r2SCAN meta-GGA predicts that monoclinic Cu2MoO5 (space group Cm, #8) has a largest atom-resolved magnetic moment of 0.60 μ_B and a saturation magnetization of 0.00 T.

r2SCAN+U gives orthorhombic Fe3GeO6 (space group Ima2, #46) a largest atom-resolved magnetic moment of 3.92 μ_B, a saturation magnetization of 0.97 T, an absolute spin polarisation at the Fermi level of 100 % and a FM stabilisation energy against the most favourable competing order of -110 meV per magnetic atom.

r2SCAN+rVV10 predicts that orthorhombic VS (space group Pmmn, #59) has a largest atom-resolved magnetic moment of 2.31 μ_B, a saturation magnetization of 0.00 T and a FM stabilisation energy against the most favourable competing order of -263 meV per magnetic atom.

DFT (PBE) gives rhombohedral GdTiN2 (space group R-3m, #166) a largest atom-resolved magnetic moment of 6.77 μ_B, a saturation magnetization of 1.64 T, an absolute spin polarisation at the Fermi level of 18 % and a FM stabilisation energy against the most favourable competing order of 4 meV per magnetic atom.

r2SCAN+rVV10 predicts that cubic GdAs (space group Fm-3m, #225) (remark: the magnetic order is undecided) has a largest atom-resolved magnetic moment of 7.03 μ_B, a saturation magnetization of 0.00 T, an absolute spin polarisation at the Fermi level of 0.0 % and a FM stabilisation energy against the most favourable competing order of -3.9 meV per magnetic atom.

In experiments on MnPtSn (F-43m), the ordered moment is 3.52 μB (cubic half-Heusler, for Mn, 2 K, powder neutron diffraction) and the saturation moment per atom is 1.17 μB (C1b). r2SCAN+rVV10 gives half-Heusler MnPtSn (space group F-43m, #216) a largest atom-resolved magnetic moment of 4.05 μ_B, a saturation magnetization of 0.78 T, an absolute spin polarisation at the Fermi level of 26 % and a FM stabilisation energy against the most favourable competing order of 10 meV per magnetic atom.

r2SCAN+rVV10 predicts that orthorhombic ordered Cs0.5K0.5VCl3 (space group Pmmn, #59) has a largest atom-resolved magnetic moment of 2.36 μ_B, a saturation magnetization of 0.00 T and a FM stabilisation energy against the most favourable competing order of -169 meV per magnetic atom.

r2SCAN+U predicts that monoclinic CoSiO3 (space group C2/c, #15) has a largest atom-resolved magnetic moment of 2.63 μ_B, a saturation magnetization of 0.00 T and a FM stabilisation energy against the most favourable competing order of -3 meV per magnetic atom.

DFT (PBE) gives tetragonal Li4Mn2As3 (space group I4/mmm, #139) a largest atom-resolved magnetic moment of 3.37 μ_B, a saturation magnetization of 0.00 T, an absolute spin polarisation at the Fermi level of 0.0 % and a FM stabilisation energy against the most favourable competing order of -325 meV per magnetic atom.

r2SCAN+U gives monoclinic CrP2O6 (space group C2/m, #12) a largest atom-resolved magnetic moment of 2.96 μ_B, a saturation magnetization of 0.00 T and a FM stabilisation energy against the most favourable competing order of -223 meV per magnetic atom.

r2SCAN meta-GGA predicts that Pd2PtAg (space group R-3m) has a largest atom-resolved magnetic moment of 0.28 μ_B, a saturation magnetization of 0.13 T, an absolute spin polarisation at the Fermi level of 16 % and a FM stabilisation energy against the most favourable competing order of 0.0 meV per magnetic atom.

r2SCAN meta-GGA gives cubic VCo2Be (space group Fm-3m, #225) a largest atom-resolved magnetic moment of 1.11 μ_B, a saturation magnetization of 0.00 T, an absolute spin polarisation at the Fermi level of 0.0 % and a FM stabilisation energy against the most favourable competing order of -50 meV per magnetic atom.

r2SCAN meta-GGA predicts that monoclinic SrFe2O4 (space group Cc, #9) has a largest atom-resolved magnetic moment of 3.49 μ_B, a saturation magnetization of 0.00 T and a FM stabilisation energy against the most favourable competing order of -428.8 meV per magnetic atom.

r2SCAN meta-GGA predicts that hexagonal Ba2FeRuO6 (space group P6_3mc, #186) has a largest atom-resolved magnetic moment of 3.68 μ_B, a saturation magnetization of 0.17 T and a FM stabilisation energy against the most favourable competing order of -134 meV per magnetic atom.

r2SCAN meta-GGA predicts that tetragonal Ba2CrCd2Sb2O2 (space group I4/mmm, #139) has a largest atom-resolved magnetic moment of 3.16 μ_B, a saturation magnetization of 0.00 T and a FM stabilisation energy against the most favourable competing order of -53.9 meV per magnetic atom.

r2SCAN meta-GGA gives tetragonal CaMnRuSi2 (space group P4/nmm, #129) a largest atom-resolved magnetic moment of 3.57 μ_B, a saturation magnetization of 0.00 T, an absolute spin polarisation at the Fermi level of 0.0 % and a FM stabilisation energy against the most favourable competing order of -183 meV per magnetic atom.

r2SCAN meta-GGA predicts that monoclinic Li3OsO4 (space group P2/c, #13) has a largest atom-resolved magnetic moment of 1.29 μ_B and a saturation magnetization of 0.48 T.

r2SCAN meta-GGA predicts that hexagonal CsCoO3 (space group P6_3/mmc, #194) has a largest atom-resolved magnetic moment of 1.14 μ_B, a saturation magnetization of 0.28 T, an absolute spin polarisation at the Fermi level of 100 % and a FM stabilisation energy against the most favourable competing order of 1 meV per magnetic atom.

r2SCAN+U gives Na4Mn3O8 (space group F222) a largest atom-resolved magnetic moment of 2.72 μ_B, a saturation magnetization of 0.68 T and a FM stabilisation energy against the most favourable competing order of 1 meV per magnetic atom.

r2SCAN+U gives tetragonal KTi2F7 (space group P4/m, #83) a largest atom-resolved magnetic moment of 0.67 μ_B, a saturation magnetization of 0.00 T and a FM stabilisation energy against the most favourable competing order of -15.9 meV per magnetic atom.

r2SCAN+U gives Fe2GaMoO6 (space group Pna21) a largest atom-resolved magnetic moment of 3.85 μ_B, a saturation magnetization of 0.00 T and a FM stabilisation energy against the most favourable competing order of -201 meV per magnetic atom.

r2SCAN+rVV10 gives MnNi6GeTe (space group Cmcm) (remark: the magnetic order is undecided) a largest atom-resolved magnetic moment of 3.57 μ_B and an absolute spin polarisation at the Fermi level of 0.0 %.

r2SCAN meta-GGA gives tetragonal Li2Mg2Mn3As4 (space group I-42m, #121) a largest atom-resolved magnetic moment of 4.23 μ_B, a saturation magnetization of 0.00 T and a FM stabilisation energy against the most favourable competing order of -265 meV per magnetic atom.

PBE+U gives Sr2Ca2Mn3O9 (space group Imm2) a largest atom-resolved magnetic moment of 4.11 μ_B, a saturation magnetization of 0.00 T and a FM stabilisation energy against the most favourable competing order of -67 meV per magnetic atom.

r2SCAN meta-GGA predicts that cubic GdLuAl4 (space group F-43m, #216) has a largest atom-resolved magnetic moment of 7.34 μ_B, a saturation magnetization of 0.77 T, an absolute spin polarisation at the Fermi level of 23 % and a FM stabilisation energy against the most favourable competing order of 41 meV per magnetic atom.

r2SCAN+U predicts that orthorhombic Li5Ti3O8 (space group F222, #22) has a largest atom-resolved magnetic moment of 0.52 μ_B and a FM stabilisation energy against the most favourable competing order of -7 meV per magnetic atom.

r2SCAN+U+rVV10 gives triclinic KVMoCl6 (space group P1, #1) a largest atom-resolved magnetic moment of 2.50 μ_B and a saturation magnetization of 0.28 T.

r2SCAN meta-GGA predicts that EuHfO3 (space group I4/mcm) has a largest atom-resolved magnetic moment of 6.77 μ_B, a saturation magnetization of 1.20 T and a FM stabilisation energy against the most favourable competing order of 2 meV per magnetic atom.

When Rh2CoSn (I4/mmm) is measured, the saturation moment per atom is 0.61 μB. r2SCAN meta-GGA gives tetragonal Rh2CoSn (space group I4/mmm, #139) a largest atom-resolved magnetic moment of 2.13 μ_B, a saturation magnetization of 0.55 T, an absolute spin polarisation at the Fermi level of 21 % and a FM stabilisation energy against the most favourable competing order of 65.4 meV per magnetic atom.

r2SCAN meta-GGA gives orthorhombic MoMn2Co3As3 (space group Imm2, #44) a largest atom-resolved magnetic moment of 3.72 μ_B, a saturation magnetization of 0.72 T, an absolute spin polarisation at the Fermi level of 100 % and a FM stabilisation energy against the most favourable competing order of 42 meV per magnetic atom.

DFT (PBE) gives MnZn2 (space group P6/mmm) a largest atom-resolved magnetic moment of 3.31 μ_B, a saturation magnetization of 0.00 T, an absolute spin polarisation at the Fermi level of 0.0 % and a FM stabilisation energy against the most favourable competing order of -44 meV per magnetic atom.

r2SCAN+U predicts that monoclinic Sr3CoPtO5 (space group C2/c, #15) has a largest atom-resolved magnetic moment of 2.47 μ_B, a saturation magnetization of 0.00 T and a FM stabilisation energy against the most favourable competing order of -1 meV per magnetic atom.